LDA gives trigonal Se (P3121) (remark: doubtful: it relaxed to a cell whose proportions differ from the given one's by over 8%) an elastic stiffness c33 of 117.7 GPa, an elastic stiffness c44 of 47.90 GPa, a ν$_{H}$ of 0.232, a longitudinal acoustic velocity (polycrystalline average) of 3.577 km/s, a transverse sound velocity v$_{t}$ of the polycrystalline aggregate of 2.114 km/s and a θ$_{D}$^el of 245.1 K. In the lab, it shows a C33 of 76.1 GPa (trigonal, single crystal, 298 K), a C44 of 14.8 GPa (trigonal, single crystal, 298 K), a Poisson's ratio of 0.27, a longitudinal speed of sound of 3350 m/s (293 K) and a Debye temperature of 145 K (hexagonal, 300 K). In the lab, Se (amorphous) shows a transverse speed of sound of 0.96 km/s (290 K).
PBE gives tetragonal ordered Cd$_{0.8}$Hg$_{0.2}$S (I-4, No. 82) an elastic stiffness c33 of 65.23 GPa and an elastic stiffness c44 of 24.00 GPa.
LDA predicts that rhombohedral BiSbSe$_{2}$Te (R3m, No. 160) has an elastic stiffness c33 of 60.21 GPa and an elastic stiffness c44 of 38.94 GPa.
optB88-vdW gives SnMoSe4 (P-6m2) an elastic stiffness c33 of 40.68 GPa, an elastic stiffness c44 of 3.67 GPa and a ν$_{H}$ of 0.340.
PBEsol gives RbC8 (P6/mmm) an elastic stiffness c33 of 44.24 GPa and an elastic stiffness c44 of 4.69 GPa.
PBE gives tetragonal PbTiO$_{2}$S (P4/mmm, No. 123) an elastic stiffness c33 of 160.6 GPa, an elastic stiffness c44 of 37.25 GPa, a ν$_{H}$ of 0.267, a longitudinal acoustic velocity (polycrystalline average) of 5.482 km/s, a transverse sound velocity v$_{t}$ of the polycrystalline aggregate of 3.093 km/s and a θ$_{D}$^el of 408.9 K.
PBE predicts that PbSi2 (P3m1) has an elastic stiffness c33 of 104.9 GPa and an elastic stiffness c44 of 28.78 GPa.
r2SCAN+D3(BJ) predicts that trigonal ordered ZnS$_{0.75}$Te$_{0.25}$ (P3m1, No. 156) has an elastic stiffness c33 of 143.0 GPa, an elastic stiffness c44 of 26.24 GPa, a ν$_{H}$ of 0.302, a longitudinal acoustic velocity (polycrystalline average) of 4.913 km/s, a transverse sound velocity v$_{t}$ of the polycrystalline aggregate of 2.616 km/s and a θ$_{D}$^el of 314.5 K.
PBE predicts that trigonal BaMg$_{2}$Bi$_{2}$ (P-3m1, No. 164) has an elastic stiffness c33 of 57.32 GPa, an elastic stiffness c44 of 22.52 GPa, a ν$_{H}$ of 0.232, a longitudinal acoustic velocity (polycrystalline average) of 3.225 km/s, a transverse sound velocity v$_{t}$ of the polycrystalline aggregate of 1.905 km/s and a θ$_{D}$^el of 192.1 K.
PBEsol predicts that anatase-type tin dioxide (I4$_{1}$/amd, No. 141) has an elastic stiffness c33 of 201.5 GPa, an elastic stiffness c44 of 37.61 GPa, a ν$_{H}$ of 0.352, a longitudinal acoustic velocity (polycrystalline average) of 6.037 km/s, a transverse sound velocity v$_{t}$ of the polycrystalline aggregate of 2.889 km/s and a θ$_{D}$^el of 404.5 K. Measurements on SnO2 (P42/mnm) find a Poisson's ratio of 0.29 (single crystal, Voigt-Reuss-Hill average of ultrasonic elastic constants), a longitudinal speed of sound of 6.91 km/s (polycrystal, ultrasonic) and a Debye temperature of 570 K. Measurements on SnO2 (cassiterite, P42/mnm) find a transverse speed of sound of 3.4 km/s.
PBEsol predicts that chalcopyrite silver aluminium sulfide has an elastic stiffness c33 of 88.72 GPa, an elastic stiffness c44 of 25.14 GPa, a ν$_{H}$ of 0.372, a longitudinal acoustic velocity (polycrystalline average) of 5.077 km/s, a transverse sound velocity v$_{t}$ of the polycrystalline aggregate of 2.292 km/s and a θ$_{D}$^el of 280.1 K.
LDA gives β-copper mercury iodide an elastic stiffness c33 of 36.25 GPa, an elastic stiffness c44 of 14.02 GPa, a ν$_{H}$ of 0.369, a longitudinal acoustic velocity (polycrystalline average) of 2.693 km/s, a transverse sound velocity v$_{t}$ of the polycrystalline aggregate of 1.227 km/s and a θ$_{D}$^el of 133.7 K.